Calculated properties

When TiRhZn2 [Pmmn] is calculated with r2SCAN, the resistivity times mean free path along worst axis is 16.2 ×10⁻¹⁶ Ω m².
We ran r²SCAN shifted to the HSE06 gap+SOC on Fr2SnAt2Cl2 [I4/mmm] and found that its computed onset above band gap is 0.00 eV, its onset of direct absorption at 10 per μm is 2.87 eV, its direct absorption at 589 nm is 4.8 per μm and its efficiency of an ideal solar cell 0.5 μm thick by direct absorption is 27.8 %.
When CoCr3P6Te2O24 [P1] is calculated with r²SCAN+U, the energy above hull is 91 meV/atom, the density is 3.82 g/cm³ and the formation energy with spin-orbit coupling is -2.112 eV/atom.
We ran r2SCAN on La2Pt3ZnGe4 [P-4m2] and found that its states at the Fermi level per eV per atom of its element (La 5d) is 0.48, its states at the Fermi level per eV per atom of its element (La 4f) is 0.098, its states at the Fermi level per eV per atom of its element (Pt 5d) is 0.22, its states at the Fermi level per eV per atom of its element (Zn 3d) is 0.011, its states at the Fermi level per eV per atom of its element (Ge 4s) is 0.057 and its states at the Fermi level per eV per atom of its element (Ge 4p) is 0.30.
We ran r2SCAN on Ag2SnSb [C2/m] and found that its mean Bader basin volume (Ag) is 20.5 Å³, its mean Bader basin volume (Sn) is 23.2 Å³ and its mean Bader basin volume (Sb) is 27.2 Å³.
We ran r2SCAN on Fe4Rh3 [I4/mmm] and found that its net magnetic moment is 2.17 μB per atom.
When CuSc2B4O10 [P21/c] is calculated with r²SCAN+U, the mean spins with what they induce (Cu) is 1 μB.
We ran r²SCAN shifted to the HSE06 gap on Eu2GeMoO8 [I-4] and found that its onset of direct absorption at 1 per μm is 3.10 eV, its computed onset above band gap is 0.03 eV, its onset of direct absorption at 10 per μm is 3.23 eV, its direct absorption at 589 nm is 0.00 per μm and its efficiency of an ideal solar cell 0.5 μm thick by direct absorption is 3.5 %.
When NbMn2 [Fd-3m] is calculated with r2SCAN, the formation energy is 0.00 eV per atom. In experiments on NbMn2 (P63/mmc), the formation enthalpy is -45.2 kJ/mol (at 298 K, by drop calorimetry).
We ran r²SCAN+rVV10 on Cs2SmYS4 [P2/m] and found that its distance to the next valence band is 0.00 eV.
We ran HSE06 on BaCdS2 [Pnma] and found that its computed least direct gap is 2.65 eV and its computed band gap with spin-orbit coupling is 2.65 eV.
We ran r2SCAN on Sc2Re3Al [P63/mmc] and found that its plasma frequency is 4.39 eV, its rms Fermi velocity is 4.46 ×10⁵ m/s, its resistivity times mean free path is 12.0 ×10⁻¹⁶ Ω m², its lowest plasma frequency is 3.63 eV, its highest plasma frequency is 4.72 eV and its resistivity times mean free path along best axis is 10.3 ×10⁻¹⁶ Ω m².
When Sr2MnMoN4 [Pmmn] is calculated with r2SCAN, the computed least direct gap is 1.11 eV.
We ran r²SCAN+rVV10 on CuSe2Cl [P21/c] and found that its shear modulus is 12.2 GPa, its Young's modulus is 31.2 GPa, its Poisson ratio is 0.27, its density is 4.58 g/cm³, its hydrostatic bulk modulus is 21.2 GPa and its universal anisotropy index is 1.7.
When Ti3PdZn4 [Pmmn] is calculated with r2SCAN, the electrons per atom (filled shells, Ti 3d) is 3.1, the band centre from the Fermi level (filled shells, Ti 3d) is -1.31 eV, the electrons per atom (filled shells, Pd 4d) is 9.4, the band centre from the Fermi level (filled shells, Pd 4d) is -3.59 eV, the electrons per atom (filled shells, Zn 3d) is 9.9 and the band centre from the Fermi level (filled shells, Zn 3d) is -7.50 eV.
When Y4ZnInAl2 [R-3m] is calculated with r2SCAN, the states at the Fermi level is 0.40 per eV per atom.